{"compound": "cubic NdB₆", "space_group": "Pm3̄m", "experiment": "formation enthalpy = -327 kJ/mol (at 298 K)", "method": "r²SCAN", "enthalpy of formation [eV/atom]": -0.54}
{"compound": "Ca2ReN3", "space_group": "C2/c", "method": "r²SCAN", "enthalpy of formation [eV/atom]": -0.95}
{"compound": "monoclinic RbCr₅O₈", "space_group": "C2/m", "method": "r2SCAN+U", "enthalpy of formation [eV/atom]": -2.29}
{"compound": "MgTiPt2", "space_group": "P4/mmm", "method": "r²SCAN", "enthalpy of formation [eV/atom]": -0.97}
{"compound": "LaScIn2", "space_group": "P4/mmm", "method": "r²SCAN", "enthalpy of formation [eV/atom]": -0.58}
{"compound": "SrPdGa3", "space_group": "I4mm", "method": "r²SCAN", "enthalpy of formation [eV/atom]": -0.63}
{"compound": "monoclinic Ag₂Au₃Al₂", "space_group": "C2/m", "method": "r²SCAN", "enthalpy of formation [eV/atom]": -0.17}
{"compound": "triclinic C₂₂H₂₀CuN₄O₆", "space_group": "P1̄", "method": "r2SCAN+rVV10", "enthalpy of formation [eV/atom]": -0.19}
{"compound": "tetragonal Ba₂Zn₃GaSn₄", "space_group": "P4̄m2", "method": "r²SCAN", "enthalpy of formation [eV/atom]": -0.46}
{"compound": "tetragonal Ru₅InSi₄", "space_group": "P4/mmm", "method": "r²SCAN", "enthalpy of formation [eV/atom]": -0.56}
{"compound": "NiVSe2", "space_group": "P21/c", "method": "r2SCAN+rVV10", "enthalpy of formation [eV/atom]": -0.64}
{"compound": "ScHfW4", "space_group": "F-43m", "method": "r²SCAN", "enthalpy of formation [eV/atom]": -0.04}